Q: What does MACE-MPA-0 (machine-learned potential) give for Hf₃ScTi₄As₄ (hafnium scandium titanium arsenide) (I4mm)?
A: The average volume per atom is 17 A^3/atom.

When AgAlO2 (P63/mmc) is measured, the volume is 11.09 Å³/atom (diffraction).
Q: What does r2SCAN give for AgAlO₂ (silver aluminium oxide) (I4̄2d)?
A: The average volume per atom is 13 A^3/atom.

Task: estimate the PBEsol result for the V-Pd-Cu compound V₂PdCu (P4/mmm).
Answer: average volume per atom 13 A^3/atom

Task: estimate the PBEsol+D3(BJ) result for CH₂N₄ (P1).
Answer: average volume per atom 10 A^3/atom

Task: estimate the MACE-MPA-0 (machine-learned potential) result for ordered K₁.₅Rb₀.₅SnAs₂ (Cm).
Answer: average volume per atom 35 A^3/atom

Task: estimate the SevenNet-l3i5 (machine-learned potential) result for La₂LuAlO₆ (lanthanum lutetium aluminum oxide) (R3̄).
Answer: average volume per atom 13 A^3/atom

Task: estimate the PBEsol result for the Pd-Au-In compound Pd₄AuIn (C2/m) (at p = 9 GPa).
Answer: average volume per atom 15 A^3/atom

Task: estimate the LDA result for Sc2RuP (Amm2).
Answer: average volume per atom 17 A^3/atom

Task: estimate the optB86b-vdW result for ZrPtS₄ (zirconium platinum sulfide) (Cm).
Answer: average volume per atom 20 A^3/atom

When unstrained V3Ir (Pm-3n) is measured, the volume is 13.70 Å³/atom (diffraction).
Task: estimate the HSE06 result for A15 V₃Ir (-1.5% [001] uniaxial strain).
Answer: average volume per atom 13 A^3/atom

Q: What does PBEsol give for YCu₅Sb (yttrium copper antimonide) (P4/mmm)?
A: The average volume per atom is 17 A^3/atom.

Task: estimate the PET-OMat-S (machine-learned potential) result for LaPtAu2 (I4/mmm).
Answer: average volume per atom 21 A^3/atom

Q: What does LDA give for ordered Sn₀.₅Ge₀.₂Si₀.₃ (Imm2)?
A: The average volume per atom is 26 A^3/atom.

Q: What does r2SCAN give for ordered Ti₄FeZn₀.₅Cd₀.₅ (I4/mmm)?
A: The average volume per atom is 16 A^3/atom.

Experimentally, unstrained RbNaS (P4/nmm) has a volume of 27.78 Å³/atom (diffraction).
Task: estimate the PBEsol+D3(BJ) result for RbNaS (rubidium sodium sulfide) (P4/nmm) (+1% [001] uniaxial strain).
Answer: average volume per atom 26 A^3/atom

Q: What does HSE06 give for ordered Mg₀.₄Zn₀.₆S₀.₈Se₀.₂ (R3m)?
A: The average volume per atom is 22 A^3/atom.

Task: estimate the PBEsol result for Ag₂NiSi (silver nickel silicide) (P6₃/mmc).
Answer: average volume per atom 15 A^3/atom

Task: estimate the rVV10 result for ordered PdSe₀.₇₅S₁.₂₅ (P3m1).
Answer: average volume per atom 19 A^3/atom

Q: What does r2SCAN give for BeZn₂SeTe₂ (P3m1)?
A: The average volume per atom is 25 A^3/atom.

Q: What does HSE06 give for CuAgSiSe₃ (P2₁)?
A: The average volume per atom is 23 A^3/atom.

Q: What does PBEsol give for stannite copper manganese tin sulfide ((110) plane strained biaxially by +0.5%)?
A: The average volume per atom is 20 A^3/atom.

Q: What does HSE06 give for B2Al4N3As3 (P3m1)?
A: The average volume per atom is 13 A^3/atom.

Q: What does HSE06 give for Pb3SnSe3Te (R3m)?
A: The average volume per atom is 30 A^3/atom.

Task: estimate the HSE06 result for the Mg-Pt-In compound MgPt₂In (I4/mmm) ((001) plane strained biaxially by +1.5%).
Answer: average volume per atom 17 A^3/atom

In the lab, unstrained PtSn2 (Fm-3m) shows a volume of 22.25 Å³/atom (diffraction).
Q: What does r2SCAN give for fluorite-type PtSn₂ ((111) plane strained biaxially by +2%)?
A: The average volume per atom is 23 A^3/atom.

Task: estimate the r2SCAN result for NaAuICl (R3m).
Answer: average volume per atom 34 A^3/atom

Q: What does MACE-MPA-0 (machine-learned potential) give for LaYSbO₂ (I4mm)?
A: The average volume per atom is 21 A^3/atom.

Task: estimate the MACE-MPA-0+D3(BJ) (machine-learned potential) result for In2Al5As6Sb (R3m) (-0.75% biaxial strain in the (0001) plane).
Answer: average volume per atom 25 A^3/atom

Task: estimate the MACE-MPA-0 (machine-learned potential) result for Sr₂Au₃Ge (strontium gold germanide) (R3̄m) ((0001) plane strained biaxially by +0.75%).
Answer: average volume per atom 24 A^3/atom

Task: estimate the HSE06 result for Mn₂RuC₆N₆ (P3̄1m) (remark: not the ground state).
Answer: average volume per atom 14 A^3/atom

Task: estimate the MACE-MPA-0 (machine-learned potential) result for the Ca-Ir-Sn compound CaIrSn (P4/nmm).
Answer: average volume per atom 24 A^3/atom

Task: estimate the SevenNet-0 (machine-learned potential) result for the Ni-Pt-Cu compound NiPtCu₂ (C2/m).
Answer: average volume per atom 13 A^3/atom